DFT results

Measurements on Fe3Sn2 (R-3m) find a = 5.34, c = 19.8 Å. Within GGA-PBEsol, Fe3Sn2 (space group R-3m, rhombohedral) is found to have a unit-cell edge length a of 5.248 angstrom, a cell parameter along the c axis of 19.44 angstrom, a density ρ of 8.702 g/cm3, an average nearest-neighbor distance of 2.570 angstrom, a shortest center-to-vertex distance in the Sn coordination polyhedron of 2.630 angstrom and a longest Sn bond length in the first coordination shell of 3.032 angstrom.

TaNb3B4 (space group Pm-3m) was studied in r²SCAN, where its unit-cell edge length a equals 4.602 angstrom, its density ρ equals 8.567 g/cm3, its average nearest-neighbor distance equals 2.301 angstrom, its shortest center-to-vertex distance in the B coordination polyhedron equals 2.301 angstrom and its longest B bond length in the first coordination shell equals 2.301 angstrom.

Ca2HfO4 (space group I4/mmm) (at 15 GPa) was studied in HSE, where its unit-cell edge length a equals 3.927 angstrom, its cell parameter along the c axis equals 11.70 angstrom, its density ρ equals 5.938 g/cm3, its average nearest-neighbor distance equals 2.024 angstrom and its avg. 1NN shell distance (Ca site) equals 2.112 angstrom.

Within r²SCAN, CoNi3Pt2Si6 (space group P4mm, tetragonal) (+0.5% strain applied along the [110] axis) is found to have a unit-cell edge length a of 3.254 angstrom, a cell parameter along the c axis of 14.21 angstrom, a density ρ of 8.758 g/cm3, an average nearest-neighbor distance of 2.319 angstrom, a shortest center-to-vertex distance in the Co coordination polyhedron of 2.220 angstrom and a longest Co bond length in the first coordination shell of 2.447 angstrom.

AlCo4GeMn2 (space group P4/mmm, tetragonal) was studied in r²SCAN, where its unit-cell edge length a equals 4.011 angstrom, its cell parameter along the c axis equals 5.675 angstrom, its density ρ equals 8.099 g/cm3, its average nearest-neighbor distance equals 2.453 angstrom, its shortest center-to-vertex distance in the Ge coordination polyhedron equals 2.449 angstrom and its longest Ge bond length in the first coordination shell equals 2.449 angstrom.

Experimentally, Ba2OTe (P4/nmm) has a = 5.034, c = 9.944 Å (200 K, diffraction). Within HSE, Ba2OTe (space group P4/nmm) is found to have a unit-cell edge length a of 5.059 angstrom, a cell parameter along the c axis of 10.04 angstrom, a density ρ of 5.405 g/cm3 and an average nearest-neighbor distance of 2.786 angstrom.

Within r2SCAN+rVV10, C2H8MnN2O4Te2 (space group P2_1/c, monoclinic) (at a pressure of 8 GPa) is found to have a unit-cell edge length a of 7.116 angstrom, a b of 9.550 angstrom, a cell parameter along the c axis of 6.056 angstrom, a density ρ of 3.585 g/cm3, an average nearest-neighbor distance of 1.181 angstrom and an average distance from the Mn site to its 6 nearest neighbors of 2.149 angstrom.

S4Se4Sn3Ti (space group Pm, monoclinic) (+3% strain applied along the [010] axis) was studied in r2SCAN+rVV10, where its unit-cell edge length a equals 6.399 angstrom, its b equals 3.792 angstrom, its cell parameter along the c axis equals 12.07 angstrom, its density ρ equals 4.806 g/cm3, its average nearest-neighbor distance equals 2.571 angstrom and its shortest center-to-vertex distance in the Ti coordination polyhedron equals 2.411 angstrom.

Within PBE+U, Eu3Hg3Nd4 (space group P6_3mc, hexagonal) is found to have a unit-cell edge length a of 10.88 angstrom and a cell parameter along the c axis of 6.710 angstrom.

Within HSE, ordered CaMgSi0.75Ge0.25 (space group I4mm, tetragonal) ((001) biaxial strain, ε = +1.5%) is found to have a unit-cell edge length a of 6.296 angstrom, a cell parameter along the c axis of 14.48 angstrom, a density ρ of 2.398 g/cm3, an average nearest-neighbor distance of 2.876 angstrom, a shortest center-to-vertex distance in the Mg coordination polyhedron of 2.771 angstrom and a longest Mg bond length in the first coordination shell of 3.352 angstrom.

When LiO2Y (phase not stated) is measured, the density is 4.12 g/cm³. Within GGA-PBEsol, LiO2Y (space group P4/nmm, tetragonal) is found to have a unit-cell edge length a of 3.313 angstrom, a cell parameter along the c axis of 8.885 angstrom, a density ρ of 4.355 g/cm3 and an average nearest-neighbor distance of 2.060 angstrom.

Within r²SCAN, Sc6Te2Zn (space group P-62m, hexagonal) is found to have a unit-cell edge length a of 7.775 angstrom, a cell parameter along the c axis of 3.846 angstrom, a density ρ of 4.868 g/cm3 and an average nearest-neighbor distance of 2.892 angstrom.

F5O2Pd (space group P1, triclinic) (at a pressure of 1.5 GPa) was studied in r2SCAN+D3(BJ), where its unit-cell edge length a equals 3.963 angstrom, its cell parameter along the c axis equals 6.118 angstrom, its density ρ equals 4.114 g/cm3, its average nearest-neighbor distance equals 1.729 angstrom and its volumetric change equals -3.756 %.

When unstrained S2Sn (P-3m1) is measured, the density is 4.5 g/cm³ (288 to 298 K). Within HSE06+D3, S2Sn (space group P2_1/c, monoclinic) ((100) biaxial strain, ε = -2%) is found to have a unit-cell edge length a of 6.405 angstrom, a b of 8.653 angstrom, a cell parameter along the c axis of 6.266 angstrom, a density ρ of 3.555 g/cm3, an average nearest-neighbor distance of 2.392 angstrom and a shortest center-to-vertex distance in the Sn coordination polyhedron of 2.385 angstrom.

When unstrained N3Nb4 (γ, I4/mmm) is measured, a = 4.386, c = 8.683 Å. When unstrained NbN0.75 (alloy, tetragonal, I4/mmm) is measured, the density is 8.32 g/cm³ (300 K, 42.9 at.% N). Within r²SCAN, tetragonal N3Nb4 (+1.5% strain applied along the [110] axis) is found to have a unit-cell edge length a of 4.415 angstrom, a cell parameter along the c axis of 8.596 angstrom, a density ρ of 8.201 g/cm3, an average nearest-neighbor distance of 2.175 angstrom, a shortest center-to-vertex distance in the Nb coordination polyhedron of 2.149 angstrom and a longest Nb bond length in the first coordination shell of 2.232 angstrom.

In experiments on FeNi (P4/mmm), a = 2.533, c = 3.582 Å (diffraction). In experiments on FeNi (tetrataenite, P4/mmm), the density is 8.28 g/cm³. Within GGA-PBEsol, L10 FeNi is found to have a unit-cell edge length a of 2.468 angstrom, a cell parameter along the c axis of 3.533 angstrom, a density ρ of 8.839 g/cm3, an average nearest-neighbor distance of 2.468 angstrom, a shortest center-to-vertex distance in the Fe coordination polyhedron of 2.468 angstrom and a longest Fe bond length in the first coordination shell of 2.483 angstrom.

Within r²SCAN, CoNiAl2 (space group Pmma) (+1% biaxial strain in the (010) plane) is found to have a unit-cell edge length a of 4.081 angstrom, a b of 2.782 angstrom, a cell parameter along the c axis of 8.180 angstrom, a density ρ of 6.136 g/cm3, an average nearest-neighbor distance of 2.458 angstrom and a shortest center-to-vertex distance in the Co coordination polyhedron of 2.450 angstrom.

Ba2TeSe (space group P4/mmm) was studied in r²SCAN, where its unit-cell edge length a equals 5.824 angstrom, its cell parameter along the c axis equals 4.125 angstrom, its density ρ equals 5.712 g/cm3 and its average nearest-neighbor distance equals 3.568 angstrom.

Zn2SnGeAsSb3 (space group P1) (at 0.5 GPa) was studied in GGA-PBEsol, where its unit-cell edge length a equals 6.055 angstrom, its b equals 6.066 angstrom, its cell parameter along the c axis equals 7.397 angstrom, its density ρ equals 5.694 g/cm3, its average nearest-neighbor distance equals 2.531 angstrom and its shortest center-to-vertex distance in the Sb coordination polyhedron equals 2.594 angstrom.

Within GGA-PBEsol, Co2Fe3Mn2Pt (space group C2/m, monoclinic) (+2.4% strain applied along the [001] axis) is found to have a unit-cell edge length a of 8.209 angstrom, a b of 5.696 angstrom, a cell parameter along the c axis of 5.907 angstrom, a density ρ of 10.19 g/cm3, an average nearest-neighbor distance of 2.498 angstrom and a shortest center-to-vertex distance in the Mn coordination polyhedron of 2.498 angstrom.

B6CaCrV (space group Imm2, orthorhombic) ((001) biaxial strain, ε = -1.6%) was studied in r²SCAN, where its unit-cell edge length a equals 3.004 angstrom, its b equals 6.579 angstrom, its cell parameter along the c axis equals 8.348 angstrom, its density ρ equals 4.184 g/cm3, its average nearest-neighbor distance equals 1.949 angstrom and its shortest center-to-vertex distance in the V coordination polyhedron equals 2.141 angstrom.

Within GGA-PBEsol, CoGe2NiSc (space group I-4m2, tetragonal) is found to have a unit-cell edge length a of 3.818 angstrom, a cell parameter along the c axis of 9.957 angstrom, a density ρ of 7.042 g/cm3 and an average nearest-neighbor distance of 2.430 angstrom.

Experiment gives unstrained CeOPZn (R-3m) a = 4.012, c = 31.21 Å. CeOPZn (space group R-3m, rhombohedral) ((10-10) biaxial strain, ε = +0.75%) was studied in GGA-PBEsol, where its unit-cell edge length a equals 3.923 angstrom, its cell parameter along the c axis equals 30.68 angstrom, its density ρ equals 6.113 g/cm3, its average nearest-neighbor distance equals 2.358 angstrom, its shortest center-to-vertex distance in the P coordination polyhedron equals 2.381 angstrom and its longest P bond length in the first coordination shell equals 2.526 angstrom.

Experiment gives Ti3Al (P63/mmc) a = 5.77, c = 4.64 Å (DO19) and a density of 4.2 g/cm³. Within r²SCAN, Ti3Al (space group P63/mmc) is found to have a unit-cell edge length a of 5.746 angstrom, a cell parameter along the c axis of 4.631 angstrom, a density ρ of 4.278 g/cm3, an average nearest-neighbor distance of 2.809 angstrom, a shortest center-to-vertex distance in the Ti coordination polyhedron of 2.804 angstrom and a longest Ti bond length in the first coordination shell of 2.942 angstrom.